DFT results

Task: estimate the PET-OMAD-S (machine-learned potential) result for monoclinic SnC3Si6 [Cm, No. 8].
Answer: modulus of rigidity (Hill average) 72.94 GPa, Young's modulus (Voigt–Reuss–Hill average) 183.2 GPa, highest zone-center phonon frequency of the computed cell 878.4 cm^-1, isotropic Poisson ratio (VRH) 0.256, polycrystalline longitudinal elastic wave velocity vl 7.875 km/s and transverse wave speed cT in a polycrystalline solid 4.511 km/s

Q: What does PET-OMAD-S (machine-learned potential) give for tetragonal In2SnS [I-42d, No. 122]?
A: The modulus of rigidity (Hill average) is 14.22 GPa, the Young's modulus (Voigt–Reuss–Hill average) is 38.38 GPa, the C11 is 52.80 GPa, the C12 is 37.94 GPa, the C13 is 36.26 GPa and the C33 is 55.58 GPa.

Q: What does PET-OMAD-S (machine-learned potential) give for SrAgIn [Imm2]?
A: The modulus of rigidity (Hill average) is 17.97 GPa, the Young's modulus (Voigt–Reuss–Hill average) is 47.20 GPa, the isotropic Poisson ratio (VRH) is 0.313, the polycrystalline longitudinal elastic wave velocity vl is 3.200 km/s, the transverse wave speed cT in a polycrystalline solid is 1.669 km/s and the Debye temperature derived from elastic moduli is 186.2 K.

Task: estimate the MACE-MPA-0 (machine-learned potential) result for monoclinic Ag3Al2GaO6 [C2/m, No. 12].
Answer: modulus of rigidity (Hill average) 64.08 GPa, Young's modulus (Voigt–Reuss–Hill average) 168.3 GPa, highest zone-center phonon frequency of the computed cell 635.8 cm^-1, E_mix (ref. AgAlO2 and AgGaO2, both R-3m) 3.750 meV per atom, isotropic Poisson ratio (VRH) 0.314 and polycrystalline longitudinal elastic wave velocity vl 6.096 km/s

Task: estimate the r2SCAN result for rock-salt SnTe [Fm-3m].
Answer: modulus of rigidity (Hill average) 30.73 GPa, Young's modulus (Voigt–Reuss–Hill average) 74.80 GPa, C11 126.5 GPa, C12 2.81 GPa, C44 18.45 GPa and isotropic Poisson ratio (VRH) 0.217
Measurements on it find a shear modulus of 20.8 GPa (isotropic average of measured elastic constants), a Young's modulus of 51.2 GPa (ultrasonic pulse echo), a C11 of 109.3 GPa (298 K), a C12 of 2.1 GPa (cubic, 293 K), a C44 of 11.33 GPa (rock salt, 300 K) and a Poisson's ratio of 0.3 (ultrasonic pulse echo).

Task: estimate the PET-OMAD-S (machine-learned potential) result for rhombohedral VMo2N3 [R32, No. 155].
Answer: modulus of rigidity (Hill average) 157.4 GPa, Young's modulus (Voigt–Reuss–Hill average) 407.3 GPa, highest zone-center phonon frequency of the computed cell 568.2 cm^-1, E_mix (ref. MoN and VN, both P-6m2) -35.20 meV per atom, isotropic Poisson ratio (VRH) 0.294 and polycrystalline longitudinal elastic wave velocity vl 8.017 km/s

Q: What does PET-MAD-S 1.6 (machine-learned potential) give for tetragonal AgZn2AlS4 [I-42m, No. 121]?
A: The modulus of rigidity (Hill average) is 25.72 GPa, the Young's modulus (Voigt–Reuss–Hill average) is 68.74 GPa, the C11 is 92.74 GPa, the C12 is 59.86 GPa, the C13 is 59.75 GPa and the C33 is 87.27 GPa.

Q: What does SevenNet-0 (machine-learned potential) give for MnRh2Sn [I4/mmm]?
A: The modulus of rigidity (Hill average) is 27.56 GPa, the Young's modulus (Voigt–Reuss–Hill average) is 78.32 GPa, the highest zone-center phonon frequency of the computed cell is 188.2 cm^-1, the isotropic Poisson ratio (VRH) is 0.421, the polycrystalline longitudinal elastic wave velocity vl is 4.477 km/s and the transverse wave speed cT in a polycrystalline solid is 1.652 km/s.

Q: What does SevenNet-0 (machine-learned potential) give for orthorhombic Ge4SSe2Te [Cmmm, No. 65]?
A: The modulus of rigidity (Hill average) is 36.80 GPa, the Young's modulus (Voigt–Reuss–Hill average) is 91.88 GPa, the isotropic Poisson ratio (VRH) is 0.248, the polycrystalline longitudinal elastic wave velocity vl is 4.513 km/s, the transverse wave speed cT in a polycrystalline solid is 2.611 km/s and the Debye temperature derived from elastic moduli is 301.7 K.

Task: estimate the PET-OMat-S (machine-learned potential) result for monoclinic PbGeSi4 [Cm, No. 8].
Answer: modulus of rigidity (Hill average) 39.30 GPa, Young's modulus (Voigt–Reuss–Hill average) 98.08 GPa, isotropic Poisson ratio (VRH) 0.248, polycrystalline longitudinal elastic wave velocity vl 5.066 km/s, transverse wave speed cT in a polycrystalline solid 2.933 km/s and Debye temperature derived from elastic moduli 337.1 K

Q: What does PET-OMat-S (machine-learned potential) give for orthorhombic Hg4MgSe2Te3 [Imm2, No. 44]?
A: The modulus of rigidity (Hill average) is 13.85 GPa, the Young's modulus (Voigt–Reuss–Hill average) is 36.84 GPa, the isotropic Poisson ratio (VRH) is 0.330, the polycrystalline longitudinal elastic wave velocity vl is 2.846 km/s, the transverse wave speed cT in a polycrystalline solid is 1.434 km/s and the Debye temperature derived from elastic moduli is 148.2 K.

Task: estimate the PBEsol result for Cu2InGaSe4 [I-4].
Answer: modulus of rigidity (Hill average) 25.87 GPa, Young's modulus (Voigt–Reuss–Hill average) 68.69 GPa, C11 87.30 GPa, C12 55.61 GPa, C13 56.00 GPa and C33 88.34 GPa

Task: estimate the PET-OMat-S (machine-learned potential) result for hexagonal TaNb5N6 [P-62m, No. 189].
Answer: modulus of rigidity (Hill average) 176.9 GPa, Young's modulus (Voigt–Reuss–Hill average) 450.0 GPa, highest zone-center phonon frequency of the computed cell 643.2 cm^-1, E_mix (ref. NbN and TaN, both P63/mmc) -4.770 meV per atom, isotropic Poisson ratio (VRH) 0.272 and polycrystalline longitudinal elastic wave velocity vl 7.805 km/s

Task: estimate the rVV10 result for monoclinic Sn2Pt2S3Se5 [Pm, No. 6].
Answer: modulus of rigidity (Hill average) 21.25 GPa, Young's modulus (Voigt–Reuss–Hill average) 53.75 GPa, isotropic Poisson ratio (VRH) 0.265 and hole eff. mass (directional harmonic avg.) 0.371 m0

Q: What does MACE-MPA-0 (machine-learned potential) give for rhombohedral BaSrPtGa [R3m, No. 160]?
A: The modulus of rigidity (Hill average) is 7.84 GPa, the Young's modulus (Voigt–Reuss–Hill average) is 20.28 GPa, the C11 is 39.48 GPa, the C12 is 20.72 GPa, the C13 is 5.10 GPa and the C33 is 20.93 GPa.

Q: What does MACE-MPA-0 (machine-learned potential) give for monoclinic Hg2Pd3 [C2/m, No. 12]?
A: The modulus of rigidity (Hill average) is 29.18 GPa, the Young's modulus (Voigt–Reuss–Hill average) is 80.60 GPa, the isotropic Poisson ratio (VRH) is 0.381, the polycrystalline longitudinal elastic wave velocity vl is 3.340 km/s, the transverse wave speed cT in a polycrystalline solid is 1.464 km/s and the Debye temperature derived from elastic moduli is 189.3 K.

Task: estimate the rVV10 result for triclinic CH2P4 [P1, No. 1].
Answer: modulus of rigidity (Hill average) 3.91 GPa, Young's modulus (Voigt–Reuss–Hill average) 10.41 GPa and isotropic Poisson ratio (VRH) 0.330

Task: estimate the PBEsol result for monoclinic Mg2SiTeSe3 [Cm, No. 8].
Answer: modulus of rigidity (Hill average) 10.24 GPa, Young's modulus (Voigt–Reuss–Hill average) 27.29 GPa, highest zone-center phonon frequency of the computed cell 421.3 cm^-1, E_mix (ref. Mg2SiSe4 and Mg2SiTe4, both I-42m) 6.365 meV per atom, isotropic Poisson ratio (VRH) 0.332 and polycrystalline longitudinal elastic wave velocity vl 3.310 km/s

Q: What does PBEsol give for orthorhombic Ba2PtO4 [Cmmm, No. 65]?
A: The modulus of rigidity (Hill average) is 34.35 GPa, the Young's modulus (Voigt–Reuss–Hill average) is 91.50 GPa, the isotropic Poisson ratio (VRH) is 0.332, the polycrystalline longitudinal elastic wave velocity vl is 4.560 km/s and the transverse wave speed cT in a polycrystalline solid is 2.288 km/s.

Task: estimate the PET-MAD-S 1.6+D3(BJ) (machine-learned potential) result for rhombohedral ZnSnCl6 [R-3, No. 148].
Answer: modulus of rigidity (Hill average) 23.15 GPa, Young's modulus (Voigt–Reuss–Hill average) 58.06 GPa, C11 65.15 GPa, C12 19.45 GPa, C13 26.28 GPa and C33 83.61 GPa

Q: What does PBEsol give for In5Al2As5P2 [R3m]?
A: The modulus of rigidity (Hill average) is 30.96 GPa, the Young's modulus (Voigt–Reuss–Hill average) is 79.76 GPa, the C11 is 109.6 GPa, the C12 is 41.69 GPa and the C13 is 35.53 GPa.

Task: estimate the PET-OMAD-S (machine-learned potential) result for rhombohedral Ir2TiAl4 [R-3m, No. 166].
Answer: modulus of rigidity (Hill average) 54.66 GPa, Young's modulus (Voigt–Reuss–Hill average) 147.4 GPa, C11 267.1 GPa, C12 147.8 GPa, C13 87.74 GPa and C33 277.0 GPa

Q: What does PBEsol give for cristobalite-like BPO4 (at 12 GPa)?
A: The modulus of rigidity (Hill average) is 71.82 GPa, the Young's modulus (Voigt–Reuss–Hill average) is 175.3 GPa, the C11 is 187.9 GPa, the C12 is 1.10 GPa and the C13 is 106.0 GPa.

Q: What does PET-OMAD-S (machine-learned potential) give for Cs2SnSb2 [Ibam]?
A: The modulus of rigidity (Hill average) is 5.39 GPa, the Young's modulus (Voigt–Reuss–Hill average) is 14.20 GPa, the isotropic Poisson ratio (VRH) is 0.318, the polycrystalline longitudinal elastic wave velocity vl is 2.100 km/s, the transverse wave speed cT in a polycrystalline solid is 1.085 km/s and the Debye temperature derived from elastic moduli is 101.3 K.

Task: estimate the PET-OMAD-S (machine-learned potential) result for hexagonal BaAgSb [P-6m2, No. 187].
Answer: modulus of rigidity (Hill average) 23.50 GPa, Young's modulus (Voigt–Reuss–Hill average) 59.30 GPa, C11 95.43 GPa, C12 35.13 GPa, C13 19.02 GPa and C33 55.28 GPa

Task: estimate the rigid-ion Morse (force field) result for LiNbO3-type MgSiO3.
Answer: modulus of rigidity (Hill average) 93.39 GPa, Young's modulus (Voigt–Reuss–Hill average) 243.7 GPa, C11 423.3 GPa, C12 174.7 GPa, C13 97.68 GPa and C33 324.1 GPa
Measurements on MgSiO3 (enstatite, orthorhombic pyroxene) find a shear modulus of 75.7 GPa (298 K, isotropic average). Measurements on MgSiO3 (phase not stated) find a Young's modulus of 90 GPa (ceramic).

Q: What does MACE-MPA-0 (machine-learned potential) give for Ba2CaAl [P4/mmm]?
A: The modulus of rigidity (Hill average) is 10.39 GPa, the Young's modulus (Voigt–Reuss–Hill average) is 25.82 GPa, the C11 is 32.59 GPa, the C12 is 7.34 GPa, the C13 is 13.31 GPa and the C33 is 19.40 GPa.

Task: estimate the SevenNet-0 (machine-learned potential) result for monoclinic Ni10SnGe [C2/m, No. 12].
Answer: modulus of rigidity (Hill average) 49.17 GPa, Young's modulus (Voigt–Reuss–Hill average) 135.9 GPa, highest zone-center phonon frequency of the computed cell 269.6 cm^-1, E_mix (ref. Ni5Sn and Ni5Ge, both Cmmm) 3.743 meV per atom, isotropic Poisson ratio (VRH) 0.382 and polycrystalline longitudinal elastic wave velocity vl 5.283 km/s

Task: estimate the PBEsol result for ilmenite-type MgTiO3.
Answer: modulus of rigidity (Hill average) 89.96 GPa, Young's modulus (Voigt–Reuss–Hill average) 230.4 GPa, C11 331.4 GPa, C12 144.7 GPa, C13 93.51 GPa and C33 270.7 GPa

Task: estimate the PET-MAD-S 1.6+D3(BJ) (machine-learned potential) result for rhombohedral Mg2SeTe [R-3m, No. 166].
Answer: modulus of rigidity (Hill average) 39.89 GPa, Young's modulus (Voigt–Reuss–Hill average) 97.05 GPa, relative energy vs. the P3m1 polymorph 14.85 meV per atom, isotropic Poisson ratio (VRH) 0.216, polycrystalline longitudinal elastic wave velocity vl 4.871 km/s and transverse wave speed cT in a polycrystalline solid 2.930 km/s

Q: What does PET-OMAD-S (machine-learned potential) give for hexagonal ScHfN [P-6m2, No. 187]?
A: The modulus of rigidity (Hill average) is 68.63 GPa, the Young's modulus (Voigt–Reuss–Hill average) is 173.3 GPa, the C11 is 271.8 GPa, the C12 is 79.72 GPa, the C13 is 47.66 GPa and the C33 is 215.7 GPa.

Task: estimate the PET-OMAD-S (machine-learned potential) result for SrMgCu [P4/nmm].
Answer: modulus of rigidity (Hill average) 13.14 GPa, Young's modulus (Voigt–Reuss–Hill average) 34.52 GPa, C11 44.15 GPa, C12 30.06 GPa, C13 24.54 GPa and C33 34.92 GPa